Calculated properties

Compound & Symmetry & Case & Functional & Remark & Result & experiment \\
\hline
wurtzite AlN with Zn on 2.08% of the cation sites and O on 2.08% of the anion sites & - & σ = 0, single SQS configuration, Al$_{47}$ZnN$_{47}$O & HSE06 on r2SCAN+rVV10 geometries & this method missed its lab check & calculated bandgap energy (counting any defect levels) 5.35 eV & - \\
polar orthorhombic HfO$_{2}$ (space group 29) with cation-site Yb at 12.5% and compensating O vacancies on 3.12% of the O sublattice & - & zero external stress, single Hf$_{28}$Yb$_{4}$O$_{62}$ SQS cell, lowest-lying free (unconstrained) switching path found, 32-f.u. cell & HSE06 on r2SCAN+rVV10 geometries & 4f levels left out & calculated bandgap energy (at the transition state) 5.68 eV & - \\
brookite TiO2 with 4 Al for Ti and 2 O vacancies in 8 formula units & - & lowest arrangement found, stress-free, space group Pc & HSE06 on r2SCAN+rVV10 geometries & not checked against measurements; the brookite cell is partly reconstructed; the brookite cell's phonons weren't tested & calculated bandgap energy 4.20 eV & - \\
polar orthorhombic ZrO$_{2}$ (space group 29) with cation-site Sc at 6.25% and compensating O vacancies on 1.56% of the O sublattice & - & film constrained in plane to the (111) net of the polar phase, biaxially strained by -3%, own lowest-energy orientation, alloy modeled by one Zr$_{30}$Sc$_{2}$O$_{63}$ SQS & HSE06 on r2SCAN+rVV10 geometries & not checked against measurements & calculated bandgap energy (counting any defect levels) 4.88 eV & - \\
gallium-doped Hf$_{0.5}$Zr$_{0.5}$O$_{2}$, monoclinic P21/c polymorph, 18.8% cation-site substitution, 4.69% of O sites vacant as compensation & - & σ = 0, single SQS configuration, Hf$_{13}$Zr$_{13}$Ga$_{6}$O$_{61}$ & hybrid DFT (HSE06) & not checked against measurements & calculated bandgap energy (counting any defect levels) 5.45 eV & - \\
BaZrO3 & I4/mcm & - & r2SCAN+rVV10 & this method missed its lab check; its symmetry isn't settled & calculated bandgap energy 3.74 eV & BaZrO3 (perovskite, Pm-3m): band gap 5.0 eV (powder, optical spectroscopy) \\
zinc blende AlN with Mg on 25% of the cation sites and Mo on 8.33% of the cation sites & - & stress-free, one quasi-random Al32Mg12Mo4N48 cell & DFT (r2SCAN) & the same calculation in HSE06 missed its lab check & calculated bandgap energy (counting any defect levels) 0.95 eV & - \\
titanium-doped ZrO$_{2}$ in the polar Pca2_1 phase, Ti on 6.25% of cation sites & - & σ = 0, single SQS configuration, Zr$_{30}$Ti$_{2}$O$_{64}$ & hybrid DFT (HSE06) & not checked against measurements & calculated bandgap energy (counting any defect levels) 4.80 eV & - \\
t-HfO$_{2}$ (space group P42/nmc) co-doped with 3.12% Y and 3.12% Sc on cation sites plus 1.56% compensating V_O per O site & - & σ = 0, single SQS configuration, Hf$_{30}$YScO$_{63}$ & HSE06 on r2SCAN+rVV10 geometries & not checked against measurements; the tetragonal cell is distorted, and is tetragonal only on average & calculated bandgap energy (counting any defect levels) 5.89 eV & - \\
Ca-Ta co-doped wurtzite GaN with 4.17% Ca and 2.08% Ta on the cation sites & - & zero stress, one Ga$_{45}$Ca$_{2}$TaN$_{48}$ SQS supercell, coherent switching path through the planar layered-hexagonal structure & HSE06 on r2SCAN+rVV10 geometries & - & calculated bandgap energy (at the transition state) 2.61 eV & - \\
Al/F co-substituted tetragonal HfO$_{2}$ of space group P42/nmc, with Al on 3.12% of cation sites and F on 1.56% of anion sites & - & σ = 0, single SQS configuration, Hf$_{31}$AlO$_{63}$F & HSE06 on r2SCAN+rVV10 geometries & not checked against measurements; the tetragonal cell is distorted, and is tetragonal only on average & calculated bandgap energy (counting any defect levels) 6.23 eV & - \\
tetragonal (P42/nmc) HfO2 with N on 6.25% of the anion sites and compensating vacancies on 3.12% of the O sites & - & stress-free, Hf32O58N4 cell & DFT (PBEsol) & not checked against measurements; the tetragonal cell is distorted, and is tetragonal only on average & calculated bandgap energy (counting any defect levels) 3.75 eV & - \\
monoclinic (P21/c) Hf0.5Zr0.5O2 with Sr on 6.25% of the cation sites and compensating vacancies on 3.12% of the O sites & - & clamped to the polar phase's (001) plane at 0% biaxial strain, in its own lowest orientation, one quasi-random Hf15Zr15Sr2O62 cell & HSE06 on r2SCAN+rVV10 geometries & not checked against measurements & calculated bandgap energy (counting any defect levels) 5.35 eV & - \\
monoclinic (P21/c) Hf0.5Zr0.5O2 with Ca on 3.12% of the cation sites and compensating vacancies on 1.56% of the O sites & - & stress-free, one quasi-random Zr16Hf15CaO63 cell & HSE06 on r2SCAN+rVV10 geometries & not checked against measurements & calculated bandgap energy (counting any defect levels) 5.32 eV & - \\
antipolar orthorhombic Pbca HfO$_{2}$ with cation fractions of 6.25% yttrium and 6.25% tantalum & - & σ = 0, single SQS configuration, Hf$_{28}$Y$_{2}$Ta$_{2}$O$_{64}$ & DFT (PBEsol) & not checked against measurements & calculated bandgap energy (counting any defect levels) 3.74 eV & - \\
polar orthorhombic (Pca21) ZrO2 with Al on 6.25% of the cation sites, Ga on 6.25% of the cation sites and compensating vacancies on 3.12% of the O sites & - & stress-free, one quasi-random Zr28Al2Ga2O62 cell & r2SCAN+rVV10 & not checked against measurements; the polar phase is strongly distorted & calculated bandgap energy (counting any defect levels) 4.32 eV & - \\
ZrO$_{2}$ with the monoclinic P21/c structure and dual cation substitution by Lu (12.5%) and Nb (12.5%) & - & σ = 0, single SQS configuration, Zr$_{24}$Lu$_{4}$Nb$_{4}$O$_{64}$ & HSE06 on r2SCAN+rVV10 geometries & not checked against measurements & calculated bandgap energy (counting any defect levels) 4.36 eV & - \\
triclinic niobium pentaiodide (NbI$_{5}$) & P-1, No. 2 & - & rev-vdW-DF2 & has imaginary modes; on a k-mesh that can miss the band edges & calculated bandgap energy 0.71 eV & NbI5 (phase not stated): band gap 1.0 eV \\
LiTaO$_{3}$ (space group R3c), 180° domain boundary on (11-20) & - & the Y wall & HSE06 on r2SCAN+rVV10 geometries & not checked against measurements & calculated bandgap energy (of a single domain, on the supercell's k-mesh) 5.45 eV; calculated bandgap energy (with the walls, on the supercell's k-mesh) 5.11 eV; VBM position relative to the single-domain VBM 0.06 eV; E$_{c}$ − E$_{c}$(single domain) -0.29 eV & - \\
perovskite SrTiO$_{3}$:La,Al (1 La_Sr + 1 Al_Ti per 4 f.u.) & - & lowest-energy config. found, (001) film, ε$_{biaxial}$ = +3%, SG P1 & HSE06 on r2SCAN+rVV10 geometries & not checked against measurements; for one orientation of the dopants & calculated bandgap energy 3.76 eV & - \\
tetragonal (P42/nmc) HfO2 with V on 12.5% of the cation sites and N on 6.25% of the anion sites & - & stress-free, one quasi-random Hf28V4O60N4 cell & DFT-LDA & not checked against measurements; the tetragonal cell is distorted, and is tetragonal only on average & calculated bandgap energy (counting any defect levels) 2.13 eV & - \\
parallel bilayer of Bi2Se3 on InSe in AbbA BcAbC stacking & - & sites labeled bottom to top, uppercase for anions and lowercase for cations, strained to the same lattice parameter & HSE06 on r2SCAN+rVV10 geometries & not checked against measurements & calculated bandgap energy 1.29 eV & - \\
B-substituted TiO$_{2}$ in the brookite phase (2 B replacing Ti, 1 O vacancy, 16-f.u. cell) & - & lowest-energy configuration found, zero stress, space group P1 & HSE06 on r2SCAN+rVV10 geometries & not checked against measurements; the brookite cell's phonons weren't tested & calculated bandgap energy 4.00 eV & - \\
Hf$_{0.5}$Zr$_{0.5}$O$_{2}$ (monoclinic, P21/c) & - & film constrained in plane to the (011) net of the polar phase, biaxially strained by +1%, own lowest-energy orientation, alloy modeled by one Hf$_{16}$Zr$_{16}$O$_{64}$ SQS & HSE06 on r2SCAN+rVV10 geometries & not checked against measurements & calculated bandgap energy 5.52 eV & - \\
polar orthorhombic (Pca21) HfO2 with La on 3.12% of the cation sites and Ta on 3.12% of the cation sites & - & stress-free, one quasi-random Hf30LaTaO64 cell & DFT-LDA & not checked against measurements & calculated bandgap energy (counting any defect levels) 3.65 eV & - \\
tetragonal (P42/nmc) ZrO2 with Y on 6.25% of the cation sites and compensating vacancies on 1.56% of the O sites & - & clamped to the polar phase's (111) plane at +1% biaxial strain, in its own lowest orientation, one quasi-random Zr30Y2O63 cell & HSE06 on r2SCAN+rVV10 geometries & not checked against measurements & calculated bandgap energy (counting any defect levels) 5.65 eV & - \\
polar orthorhombic Hf$_{0.5}$Zr$_{0.5}$O$_{2}$ (space group 29) with cation-site Sc at 6.25% and compensating O vacancies on 1.56% of the O sublattice & - & (001) film, +3% biaxial strain, Hf$_{15}$Zr$_{15}$Sc$_{2}$O$_{63}$ SQS cell, homogeneous polarization switching via Pbcm with O crossing the cation planes & HSE06 on r2SCAN+rVV10 geometries & - & calculated bandgap energy (at the transition state) 4.62 eV & - \\
polar orthorhombic (Pca21) HfO2 with Nb on 12.5% of the cation sites and N on 6.25% of the anion sites & - & stress-free, one quasi-random Hf28Nb4O60N4 cell & HSE06 on r2SCAN+rVV10 geometries & not checked against measurements & calculated bandgap energy (counting any defect levels) 3.89 eV & - \\
polar orthorhombic HfO$_{2}$ (space group 29) with cation-site Y at 6.25% and compensating O vacancies on 1.56% of the O sublattice & - & (001) film, ε$_{xx}$ = ε$_{yy}$ = +1%, single SQS cell (Hf$_{30}$Y$_{2}$O$_{63}$) & HSE06 on r2SCAN+rVV10 geometries & not checked against measurements & calculated bandgap energy (counting any defect levels) 4.94 eV & - \\
wurtzite AlN alloyed with Sc at 41.7% of the cation sites & - & (0001) film, ε$_{xx}$ = ε$_{yy}$ = +2%, single SQS cell (Al$_{28}$Sc$_{20}$N$_{48}$) & DFT (PBEsol) & the same calculation in HSE06 missed its lab check & calculated bandgap energy (counting any defect levels) 2.14 eV & - \\
HfO$_{2}$ (monoclinic, P21/c) & - & in-plane lattice fixed to the polar phase's (111) plane at +3% biaxial strain, most stable orientation of this phase & DFT (r2SCAN) & not checked against measurements & calculated bandgap energy 4.77 eV & - \\
α-PbO2-type TiO2 with 1 Si for Ti in 8 formula units & - & stress-free, space group C2 & HSE06 on r2SCAN+rVV10 geometries & not checked against measurements; the α-PbO2-type cell's phonons weren't tested & calculated bandgap energy 3.98 eV & - \\